Simulation summary

| crystal | symmetry | system | experiment | functional | remark | result |
|---|---|---|---|---|---|---|
| Ag2 S1 Se2 Sn1 | Cmc21, no. 36 | - | - | r²SCAN | doubtful: the gap is so narrow that the bands may be inverted | electron effective mass 0.06 m_e |
| Ag1 Au1 Ga2 La1 | P4/nmm, no. 129 | - | - | MACE-MPA-0 (machine-learned potential) | without LO-TO splitting | highest zone-center phonon 194 cm-1 |
| Ca7Bi3O2 | I4/mmm | - | - | r2SCAN+D3(BJ) | - | computed band gap 0.0 eV |
| O4 Si1 Zr1 | Pmmm, no. 47 | - | - | r²SCAN | - | hole mass (harmonic mean over directions) 2.418 m_e |
| Bi1 S4 Ta1 | P2/m, no. 10 | - | - | r2SCAN+D3(BJ) | - | formation energy -0.8 eV/atom |
| La2 O9 Sc1 Y3 | P3m1, no. 156 | - | - | M06-HF | - | computed band gap 11.8 eV |
| Fe2 Ga4 Sc1 | I4/mmm, no. 139 | at a pressure of 8 GPa | - | DFT-LDA | - | density of states within about 0.2 eV of the Fermi level 0.615 states/eV per atom; spin polarisation near the Fermi level -6.04 %; largest spin moment on one atom 1.566 μB |
| Nb1 O4 Sc1 | I41/amd, no. 141 | - | - | WC | - | volume 13 Å³/atom |
| Ne | P63/mmc, no. 194 | - | - | DFT-LDA | - | volume 14 Å³/atom |
| Ag4 Ir5 | I4/mmm, no. 139 | - | - | MACE-MPA-0 (machine-learned potential) | - | volume 16 Å³/atom |
| chalcopyrite AgGaSe2 | I-42d | +3.38% shear strain between [001] and [110] | unstrained AgGaSe2 (chalcopyrite, I-42d): band gap = 1.8 eV (298 K, direct) | GGA-PBEsol | - | computed smallest direct gap 0.222 eV |
| C1 O2 | P42/mnm, no. 136 | at a pressure of 4 GPa | C1 O2 (alpha-C1 O2 (cubic), Pa-3): highest zone-centre phonon = 2344 cm⁻¹ (film, 65 K, infrared transmission spectroscopy) | rVV10 | without LO-TO splitting | highest zone-center phonon 2315 cm-1 |
| Hf1 O4 Sn1 | P-4m2, no. 115 | at a pressure of 9 GPa | - | MS2 | - | volume 11 Å³/atom |
| Au1 Cu2 Pd6 Sn3 | Pmmm, no. 47 | under biaxial strain of -0.75% in the (010) plane | - | HSE | - | volume 16 Å³/atom |
| S2 Se1 | P63/mmc, no. 194 | - | - | SCAN | doubtful: it includes the strain energy of another functional's geometry | energy relative to the R-3m structure 306.3 meV/atom |
| Ge1 Mn1 Zr1 | I4/mmm, no. 139 | uniaxial [001] strain of +0.75% | - | SevenNet-l3i5 (machine-learned potential) | - | volume 17 Å³/atom |
| Ni2 Si3 Sn1 Sr2 | Cm, no. 8 | uniaxial [100] strain of +1.5% | - | MACE-MPA-0 (machine-learned potential) | - | energy relative to the unstrained cell 1.407 meV/atom; uniaxial stress, positive in tension 1.480 GPa |
| M-carbon (C) | C2/m, no. 12 | - | - | CHGNet 0.3.0 (machine-learned potential) | - | lowest optical phonon at the zone centre (negative if imaginary) 414.3 cm⁻¹ |
| Al1 Au1 Sr2 | R3m, no. 160 | - | - | MACE-MPA-0 (machine-learned potential) | - | shear modulus (Hill average) 9.39 GPa; Young's modulus (Hill average) 24.19 GPa; elastic constant C11 42.00 GPa; elastic constant C12 18.40 GPa; elastic constant C13 11.64 GPa; elastic constant C33 19.66 GPa |
| CH3N3O2S | P-1, no. 2 | at a pressure of 1.5 GPa | - | RS-DDH | - | computed band gap 7.3 eV |
| tetragonal BiOBr | - | under biaxial strain of -4.5% in the (001) plane | unstrained BiOBr (P4/nmm): band gap = 2.87 eV | GW (G0W0@PBE) | - | computed band gap 3.6 eV |
| Ni3 W1 | P63/mmc, no. 194 | under biaxial strain of +2.4% in the (11-20) plane | - | GGA-PBEsol | - | density of states within about 0.2 eV of the Fermi level 0.914 states/eV per atom; energy relative to the unstrained cell 17.88 meV/atom; mean in-plane stress, positive in tension 10.47 GPa |
| Sn3In6Te11Se | Cm | - | - | PET-OMat-S (machine-learned potential) | doubtful: it includes the strain energy of another functional's geometry | formation energy -0.3 eV/atom |
| Pt5Cu2Al7 | Cmmm | -1.6% biaxial strain in the (001) plane | - | GGA-PBEsol | - | volume 14 Å³/atom |